First-principles data

With PET-OMat-S (machine-learned potential), we obtain for W2IrRh (P4/mmm) a C44 of 198.2 GPa, a Poisson's ratio (Voigt–Reuss–Hill average) of 0.274, an aggregate compressional wave velocity V_P of 5.360 km s⁻¹, an isotropic aggregate V_S of 2.992 km s⁻¹ and a θ_D from the mean sound velocity of 401.5 K. With GGA-PBEsol, we obtain for TaMoO4 (I41md, tetragonal) a C44 of 112.4 GPa, a Poisson's ratio (Voigt–Reuss–Hill average) of 0.329, an aggregate compressional wave velocity V_P of 7.011 km s⁻¹, an isotropic aggregate V_S of 3.542 km s⁻¹ and a θ_D from the mean sound velocity of 527.0 K. With MACE-MPA-0 (machine-learned potential), we obtain for Pd2AgZn (P4/mmm, tetragonal) a C44 of 68.49 GPa and a Poisson's ratio (Voigt–Reuss–Hill average) of 0.338. With SevenNet-0 (machine-learned potential), we obtain for Sc2AsS (R-3m, rhombohedral) a C44 of 37.87 GPa, a Poisson's ratio (Voigt–Reuss–Hill average) of 0.318, an aggregate compressional wave velocity V_P of 5.311 km s⁻¹, an isotropic aggregate V_S of 2.744 km s⁻¹ and a θ_D from the mean sound velocity of 340.7 K. With PET-OMat-S (machine-learned potential), we obtain for Mn5B2Ge (I4/mcm, tetragonal) a C44 of 137.3 GPa, a highest Γ-point phonon frequency of the simulation cell of 593.9 cm⁻¹, a Poisson's ratio (Voigt–Reuss–Hill average) of 0.232, an aggregate compressional wave velocity V_P of 6.656 km s⁻¹, an isotropic aggregate V_S of 3.933 km s⁻¹ and a θ_D from the mean sound velocity of 595.2 K. With GGA-PBEsol, we obtain for SrZnCl4 (I41/a) a C44 of 13.84 GPa, a Poisson's ratio (Voigt–Reuss–Hill average) of 0.328, an aggregate compressional wave velocity V_P of 4.148 km s⁻¹, an isotropic aggregate V_S of 2.099 km s⁻¹ and a θ_D from the mean sound velocity of 240.7 K. Calculations on PbZnTe2 (P3m1, trigonal) with rVV10 yield a C44 of 5.98 GPa and a Poisson's ratio (Voigt–Reuss–Hill average) of 0.318. With PET-OMat-S (machine-learned potential), we obtain for Sc4PdAg3 (P4/mmm, tetragonal) a C44 of 42.29 GPa, a Poisson's ratio (Voigt–Reuss–Hill average) of 0.360, an aggregate compressional wave velocity V_P of 4.297 km s⁻¹, an isotropic aggregate V_S of 2.007 km s⁻¹ and a θ_D from the mean sound velocity of 248.7 K. Calculations on HfPt2S6 (R-3) with PET-OMAD-S+D3(BJ) (machine-learned potential) (remark: doubtful: it relaxed to a cell whose proportions differ from the given one's by over 8%) yield a C44 of 27.54 GPa and a Poisson's ratio (Voigt–Reuss–Hill average) of 0.289. With LDA, we obtain for MgPt3O8 (R-3m, rhombohedral) a C44 of 12.28 GPa and a Poisson's ratio (Voigt–Reuss–Hill average) of 0.276. With r²SCAN, we obtain for K2Mg2AsSb (P4mm) a C44 of 12.89 GPa, a Poisson's ratio (Voigt–Reuss–Hill average) of 0.229, an aggregate compressional wave velocity V_P of 4.089 km s⁻¹, an isotropic aggregate V_S of 2.424 km s⁻¹ and a θ_D from the mean sound velocity of 259.2 K. With PET-OMAD-S (machine-learned potential), we obtain for Ru5Pt (P-6m2, hexagonal) a C44 of 124.5 GPa, a Poisson's ratio (Voigt–Reuss–Hill average) of 0.284, an aggregate compressional wave velocity V_P of 6.015 km s⁻¹, an isotropic aggregate V_S of 3.306 km s⁻¹ and a θ_D from the mean sound velocity of 459.8 K. With PET-OMAD-S (machine-learned potential), we obtain for Na2CdSiS4 (I-42m, tetragonal) a C44 of 10.44 GPa, a highest Γ-point phonon frequency of the simulation cell of 490.6 cm⁻¹, a Poisson's ratio (Voigt–Reuss–Hill average) of 0.293, an aggregate compressional wave velocity V_P of 4.040 km s⁻¹, an isotropic aggregate V_S of 2.187 km s⁻¹ and a θ_D from the mean sound velocity of 266.6 K. With PET-OMat-S (machine-learned potential), we obtain for Sr2TiPd3As4 (P-4m2, tetragonal) a C44 of 31.30 GPa and a Poisson's ratio (Voigt–Reuss–Hill average) of 0.354. Calculations on MnFe3PtNi3 (P4mm, tetragonal) with SevenNet-0 (machine-learned potential) yield a C44 of 79.11 GPa, a Poisson's ratio (Voigt–Reuss–Hill average) of 0.339, an aggregate compressional wave velocity V_P of 4.880 km s⁻¹, an isotropic aggregate V_S of 2.407 km s⁻¹ and a θ_D from the mean sound velocity of 350.3 K. Calculations on RuCoCu2 (P4/mmm) with r²SCAN (remark: doubtful) yield a C44 of 105.9 GPa, a Poisson's ratio (Voigt–Reuss–Hill average) of 0.383, an aggregate compressional wave velocity V_P of 5.136 km s⁻¹, an isotropic aggregate V_S of 2.238 km s⁻¹ and a θ_D from the mean sound velocity of 327.4 K. Calculations on 3R-WSe2 (R3m, rhombohedral) with r2SCAN+D3(BJ) yield a C44 of 15.37 GPa and a Poisson's ratio (Voigt–Reuss–Hill average) of 0.217. With HSE, we obtain for Rh2NiInC (P4/mmm, tetragonal) a C44 of 40.15 GPa, a Poisson's ratio (Voigt–Reuss–Hill average) of 0.358, an aggregate compressional wave velocity V_P of 5.645 km s⁻¹, an isotropic aggregate V_S of 2.652 km s⁻¹ and a θ_D from the mean sound velocity of 380.5 K. Calculations on Nb5V3C3N5 (P3m1, trigonal) with PET-OMAD-S (machine-learned potential) yield a C44 of 164.5 GPa and a Poisson's ratio (Voigt–Reuss–Hill average) of 0.243. With GGA-PBEsol, we obtain for rutile TiO2 (P42/mnm) a C44 of 120.5 GPa and a Poisson's ratio (Voigt–Reuss–Hill average) of 0.289. Experiment gives it a C44 of 124 GPa and a Poisson's ratio of 0.28 (296 K, purity 99.6%, sample density 4.01 g/cm3). Calculations on Co2NiCu2 (I4mm, tetragonal) with MACE-MPA-0 (machine-learned potential) yield a C44 of 112.8 GPa, a Poisson's ratio (Voigt–Reuss–Hill average) of 0.302, an aggregate compressional wave velocity V_P of 5.608 km s⁻¹, an isotropic aggregate V_S of 2.988 km s⁻¹ and a θ_D from the mean sound velocity of 441.8 K. With r²SCAN, we obtain for Ca2H3Br (P-3m1) a C44 of 30.16 GPa, a Poisson's ratio (Voigt–Reuss–Hill average) of 0.233, an aggregate compressional wave velocity V_P of 5.295 km s⁻¹, an isotropic aggregate V_S of 3.124 km s⁻¹ and a θ_D from the mean sound velocity of 417.3 K. Calculations on LiTaRuSi (F-43m) with GGA-PBEsol yield a C44 of 138.2 GPa, a Poisson's ratio (Voigt–Reuss–Hill average) of 0.289, an aggregate compressional wave velocity V_P of 5.814 km s⁻¹, an isotropic aggregate V_S of 3.165 km s⁻¹ and a θ_D from the mean sound velocity of 442.6 K. With SevenNet-l3i5 (machine-learned potential), we obtain for K2AsOF5 (I4mm) a C44 of 8.74 GPa, a highest Γ-point phonon frequency of the simulation cell of 843.5 cm⁻¹, a Poisson's ratio (Voigt–Reuss–Hill average) of 0.279, an aggregate compressional wave velocity V_P of 3.021 km s⁻¹, an isotropic aggregate V_S of 1.673 km s⁻¹ and a θ_D from the mean sound velocity of 216.4 K. Calculations on TiAuAl (P-6m2, hexagonal) with PET-OMat-S (machine-learned potential) yield a C44 of 52.70 GPa, a Poisson's ratio (Voigt–Reuss–Hill average) of 0.295, an aggregate compressional wave velocity V_P of 4.726 km s⁻¹, an isotropic aggregate V_S of 2.547 km s⁻¹ and a θ_D from the mean sound velocity of 330.7 K. With PET-OMat-S (machine-learned potential), we obtain for Ba2AgAuAs2 (P-6m2) a C44 of 23.59 GPa, a Poisson's ratio (Voigt–Reuss–Hill average) of 0.257, an aggregate compressional wave velocity V_P of 3.485 km s⁻¹, an isotropic aggregate V_S of 1.992 km s⁻¹ and a θ_D from the mean sound velocity of 215.9 K. With PET-OMat-S (machine-learned potential), we obtain for Hf3Zr3FeBi2 (P-62m, hexagonal) a C44 of 64.60 GPa and a Poisson's ratio (Voigt–Reuss–Hill average) of 0.287. Calculations on In5N2P2Sb (I-4m2, tetragonal) with PET-OMAD-S (machine-learned potential) yield a C44 of 32.80 GPa, a Poisson's ratio (Voigt–Reuss–Hill average) of 0.347, an aggregate compressional wave velocity V_P of 4.361 km s⁻¹, an isotropic aggregate V_S of 2.111 km s⁻¹ and a θ_D from the mean sound velocity of 250.4 K. Calculations on Zr2NbAu (P4/mmm, tetragonal) with MACE-MPA-0 (machine-learned potential) yield a C44 of 38.81 GPa, a Poisson's ratio (Voigt–Reuss–Hill average) of 0.362, an aggregate compressional wave velocity V_P of 4.048 km s⁻¹, an isotropic aggregate V_S of 1.882 km s⁻¹ and a θ_D from the mean sound velocity of 231.4 K. Calculations on BaPt2As2 (I4/mmm, tetragonal) with MACE-MPA-0 (machine-learned potential) yield a C44 of 35.33 GPa, a Poisson's ratio (Voigt–Reuss–Hill average) of 0.345, an aggregate compressional wave velocity V_P of 3.484 km s⁻¹, an isotropic aggregate V_S of 1.696 km s⁻¹ and a θ_D from the mean sound velocity of 203.9 K. With PET-OMAD-S (machine-learned potential), we obtain for ordered Mg0.75Zn0.25Au (P4/mmm, tetragonal) a C44 of 54.35 GPa, a Poisson's ratio (Voigt–Reuss–Hill average) of 0.353, an aggregate compressional wave velocity V_P of 3.425 km s⁻¹, an isotropic aggregate V_S of 1.634 km s⁻¹ and a θ_D from the mean sound velocity of 214.0 K. Calculations on Cs2MgCl4 (I4/mmm, tetragonal) with MACE-MPA-0+D3(BJ) (machine-learned potential) yield a C44 of 5.00 GPa, a Poisson's ratio (Voigt–Reuss–Hill average) of 0.312, an aggregate compressional wave velocity V_P of 3.257 km s⁻¹, an isotropic aggregate V_S of 1.703 km s⁻¹ and a θ_D from the mean sound velocity of 179.7 K.